First-principles data

With DFT (PBEsol), we obtain for MoB (Cmcm) (at the lattice parameters of CrB) a mean nearest-neighbour (NN) spacing of 1.942 angstrom and a ⟨dNN⟩ (Mo site, 7-fold coordination) of 2.176 angstrom.
Calculations on Mg4ZnCdO6 (Pm) ((001) plane strained biaxially by +1%) with DFT (PBEsol) yield a strain energy Es of 2.041 meV/atom and a half-trace of the in-plane stress tensor (compression negative) of 3.216 GPa.
With DFT (PBE), we obtain for Li2HfF6 (P-31m) a mass per unit volume of 4.974 g/cc, a mean nearest-neighbour (NN) spacing of 2.025 angstrom, an a-axis lattice constant of 5.030 angstrom, a cell parameter along the c axis of 4.668 angstrom and a ⟨dNN⟩ (Hf site, 6-fold coordination) of 2.018 angstrom. When it is measured, a = 4.969, c = 4.637 Å (Li2ZrF6 type).
With DFT (PBE), we obtain for GeSiO4 (Pmma) a formation energy of -2.14 eV per atom.
With PBE+U, we obtain for Tl3V5O14 (P31m) a maximum spin magnetic moment on a single atom of 0.000 μ_B.
Calculations on Te3Cl2 (P21/c) with r2SCAN+D3(BJ) yield an a-axis lattice constant of 7.130 angstrom, a b lattice parameter of 8.683 angstrom, a cell parameter along the c axis of 11.35 angstrom, a mass per unit volume of 4.865 g/cc, a mean nearest-neighbour (NN) spacing of 2.587 angstrom and an angle β between the conventional lattice vectors a and c of 118.2 deg. In experiments on Te3Cl2 (P21/c), a = 7.039 Å (diffraction, on the paper's own axes) and the density is 4.98 g/cm³ (single crystal, X-ray).
With rigid-ion Morse (force field), we obtain for Ba2TiSnO6 (Fm-3m) a bulk modulus K of 159 GPa.
With r2SCAN+D3(BJ), we obtain for alpha-PbO2-type SnO2 (Pbcn) a volume of 11.8 Å3/atom. Experiment gives SnO2 (P42/mnm) a volume of 11.92 Å³/atom (diffraction).
Calculations on FeCoPtNi (Pmmm) (under uniaxial strain of -1% in the [010] direction) with DFT (PBEsol) (remark: doubtful) yield a ⟨vF⟩ of 3.393 10⁵ m/s.
Calculations on InB3N4 (P-6m2) with DFT-LDA (remark: doubtful) yield an electronic density of states near the Fermi level (within about 0.2 eV) of 0.101 states/eV per atom.
Calculations on an atomically thin sheet of WTe2 with DFT (PBEsol) yield a valence band maximum below the vacuum level of 4.76 eV.
With DFT (PBEsol), we obtain for MoCr3O8 (P2/m) a net magnetization of 0.59 Bohr magnetons per atom.
With PW91, we obtain for Hf2Nb (P-3m1) an electronic density of states near the Fermi level (within about 0.2 eV) of 0.940 states/eV per atom.
With DFT (PBE), we obtain for CoNi2Si6 (I4/mmm) (+2% strain along the [100] axis, no transverse cell relaxation) an electronic density of states near the Fermi level (within about 0.2 eV) of 0.179 states/eV per atom, a strain energy Es of 3.993 meV/atom and a uniaxial stress (+ tensile, − compressive) of 4.848 GPa.
With DFT (PBEsol), we obtain for a sheet of Sc4COCl4 an electronic density of states near the Fermi level (within about 0.2 eV) of 0.297 states/eV per atom.
With DFT (r2SCAN), we obtain for Ge2Si5C5 (P3m1) (remark: doubtful: it includes the strain energy of another functional's geometry) a formation energy of 0.88 eV per atom.